{"compound": "ScAlN2", "space_group": "Pna21", "system": "neutral Al vacancy, 32-atom cell", "method": "PBE0", "computed widest gap in the density of states around E_F [eV]": 1.931, "computed HOMO-LUMO energy gap ΔE_HL [eV]": 1.694, "net magnetic moment of the simulation cell (spin only) [μB]": 3, "maximum local spin moment [μB]": 0.533}
{"compound": "CdPtHf4", "space_group": "C2/m, #12", "system": "(100) slab, slab thickness = 22.6 Å", "method": "DFT-r2SCAN", "E_vac − E_F [eV]": 4.2}
{"compound": "Ge5C", "space_group": "P-62m", "system": "neutral C vacancy, 36-atom cell", "method": "DFT-PBE", "mean density of states in a window of roughly ±0.4 eV centred on E_F [states/eV per atom]": 0.178}
{"compound": "ordered GaTe0.25Se0.25S0.5", "space_group": "P3m1, #156", "system": "Br_Se, substitution level 1/4", "method": "PET-OMat-S (machine-learned potential)", "remark": "doubtful: it includes the strain energy of another functional's geometry", "substitution energy E_sub [eV]": 0.6}
{"compound": "Ti2ZrN3", "space_group": "P-3m1, #164", "method": "LAK", "mean density of states in a window of roughly ±0.4 eV centred on E_F [states/eV per atom]": 0.361}
{"compound": "NbTaC", "space_group": "P3m1, #156", "method": "DFT-PBE", "K_0 [GPa]": 240}
{"compound": "AlInO3", "space_group": "C2/m, #12", "method": "DFT-PBEsol", "electron effective mass m* [m_e]": 0.29}
{"compound": "Pt2VSi3", "space_group": "Pmc21, #26", "system": "Vac_Pt^{×} (next to 2 Pt, 5 Si and 3 V), relative to the pure elements, supercell of 24 atoms", "method": "PET-OMat-S (machine-learned potential)", "ΔE_f [eV]": 2.4}
{"compound": "ordered Cd0.75Hg0.25S0.25Te0.75", "space_group": "P3m1, #156", "method": "DFT-PBEsol", "formation energy from the elements [eV atom⁻¹]": -0.3}
{"compound": "perovskite CaCsF3", "method": "SevenNet-l3i5 (machine-learned potential)", "polycrystalline shear modulus in the Voigt-Reuss-Hill approximation [GPa]": 26.98, "Hill-averaged Young's modulus [GPa]": 67.45, "elastic constant C11 [GPa]": 90.22, "elastic constant C12 [GPa]": 22.33, "elastic constant C44 [GPa]": 23.13, "observed": "shear modulus 30.6 GPa (Voigt average of measured elastic constants), C11 102 GPa, C12 25.3 GPa, C44 25.5 GPa"}
{"compound": "CoPd", "space_group": "P-6m2", "system": "(11-20) surface, 7.9 Å film", "method": "DFT-PBE", "E_vac − E_F [eV]": 4.3}
{"compound": "rutile VO2", "space_group": "P42/mnm", "system": "(001) surface, 5.6 Å film", "method": "DFT-PBEsol", "⟨d_NN⟩ [Å]": 1.775, "distance between the top and bottom atomic planes of the slab [Å]": 4.413, "shortest interatomic distance [Å]": 1.741}